{"formula": "MnFe2Co4Ni5", "sg": "#47", "case": "uniaxially strained by +1.2% along [001]", "xc": "DFT-PBEsol", "net spin moment [Bohr magnetons per atom]": 1.36}
{"formula": "CdZn5O6", "sg": "#25", "case": "+0.8% (001) biaxial strain", "xc": "DFT-PBE", "directionally averaged hole effective mass (harmonic mean) [mₑ]": 0.237, "energy difference ΔE with respect to the unstrained lattice [meV/atom]": 0.444, "average in-plane stress (σxx + σyy)/2 (tensile > 0) [GPa]": 0.711}
{"formula": "ilmenite-type lithium metaniobate", "sg": "#148", "xc": "DFT (r2SCAN)", "atomic volume [Å3/atom]": 11.1, "experimental value": "volume 11.26 Å³/atom (diffraction)"}
{"formula": "Ga5AlP4As2", "sg": "#156", "xc": "HSE06@PBE", "calculated direct band gap [eV]": 1.558}
{"formula": "PdFe2", "sg": "P63/mmc", "xc": "DFT-PBE", "density of electronic states g(E) within roughly 0.2 eV on either side of the Fermi level [states/eV per atom]": 1.060, "degree of spin polarisation around EF [%]": -75.50, "largest on-site spin moment [μ_B]": 2.954}
{"formula": "GaAl7P8", "sg": "#6", "case": "uniaxially strained by -2% along [010]", "xc": "optB88-vdW", "calculated direct band gap [eV]": 2.029}
{"formula": "GeSi3", "sg": "P3m1", "case": "-1% biaxial strain in the (10-10) plane", "xc": "SevenNet-0 (machine-learned potential)", "atomic volume [Å3/atom]": 21.0}
{"formula": "cobalt blue (CoAl2O4)", "xc": "DFT (r2SCAN)", "remark": "not the ground state", "largest on-site spin moment [μ_B]": 2.551, "experimental value": "ordered moment 1.9 μB (spinel, for Co, 3 K, neutron powder diffraction)"}
{"formula": "BN (boron nitride)", "sg": "#187", "case": "+3% (0001) biaxial strain", "xc": "DFT (LDA)", "calculated energy band gap [eV]": 4.04, "experimental value": "unstrained BN (P-6m2): optical gap 6.04 eV (deep-UV cryogenic micro-photoluminescence of the exciton)"}
{"formula": "Ba3Hf3Al2", "sg": "P-4m2", "xc": "DFT-PBEsol", "density of electronic states g(E) within roughly 0.2 eV on either side of the Fermi level [states/eV per atom]": 1.238}
{"formula": "SiC", "sg": "Imm2", "xc": "DFT-PBE", "remark": "doubtful: the gap is so narrow that the bands may be inverted", "directionally averaged hole effective mass (harmonic mean) [mₑ]": 0.470, "experimental value": "SiC (α, hexagonal, P63mc): hole mass 1 m_e"}
{"formula": "SrAl2TiO6", "sg": "#123", "xc": "DFT (LDA)", "directionally averaged hole effective mass (harmonic mean) [mₑ]": 0.608}
{"formula": "Fe2SSe", "sg": "P4mm", "xc": "DFT (r2SCAN)", "remark": "doubtful: it includes the strain energy of another functional's geometry", "formation energy per atom [eV/atom]": -0.16}
{"formula": "GaN (gallium mononitride)", "sg": "#194", "case": "external pressure of 1.5 GPa", "xc": "DFT (LDA)", "atomic volume [Å3/atom]": 14.2, "experimental value": "GaN (P63mc) at ambient pressure: volume 11.52 Å³/atom (diffraction)"}
{"formula": "GeSi7C7Sn", "sg": "P3m1", "case": "+1% uniaxial strain along [0001]", "xc": "DFT (r2SCAN)", "density of electronic states g(E) within roughly 0.4 eV on either side of the Fermi level [states/eV per atom]": 0.130}
{"formula": "ReSSe", "sg": "#164", "case": "+2% (0001) biaxial strain", "xc": "r²SCAN+D3(BJ)", "density of electronic states g(E) within roughly 0.2 eV on either side of the Fermi level [states/eV per atom]": 0.982, "average in-plane stress (σxx + σyy)/2 (tensile > 0) [GPa]": 1.053}
{"formula": "zincblende zinc monosulfide", "sg": "#216", "case": "+3% (001) biaxial strain", "xc": "DFT-PBE", "atomic volume [Å3/atom]": 20.5, "experimental value": "unstrained ZnS (F-43m): volume 19.84 Å³/atom (diffraction)"}
{"formula": "alpha-trisilicon tetranitride", "sg": "#159", "case": "-1.6% (0001) biaxial strain", "xc": "PBE+D3(BJ)", "calculated energy band gap [eV]": 4.99, "experimental value": "unstrained Si3N4 (P31c): optical gap 5.6 eV (powder, diffuse reflectance edge)"}
{"formula": "CrMoO6", "sg": "#11", "xc": "DFT-PBE", "remark": "doubtful: it includes the strain energy of another functional's geometry", "formation energy per atom [eV/atom]": -1.66}
{"formula": "GaAl2P3", "sg": "#156", "xc": "GW (G0W0 from PBE)", "calculated energy band gap [eV]": 2.17}
{"formula": "HfS2 (hafnium(IV) sulfide)", "case": "2D sheet", "xc": "DFT-PBE", "me* [mₑ]": 0.43}
{"formula": "AgCuBr2", "sg": "P3m1", "case": "+1.5% biaxial strain in the (0001) plane", "xc": "GFN1-xTB (tight binding)", "atomic volume [Å3/atom]": 28.1}
{"formula": "SnMoSe4", "sg": "#164", "case": "external pressure of 1 GPa", "xc": "PBE+D3(BJ)", "ΔV/V0 [%]": -2.147}
{"formula": "corundum-type chromium sesquioxide", "xc": "DFT (r2SCAN)", "atomic volume [Å3/atom]": 9.7, "experimental value": "volume 9.62 Å³/atom (diffraction)"}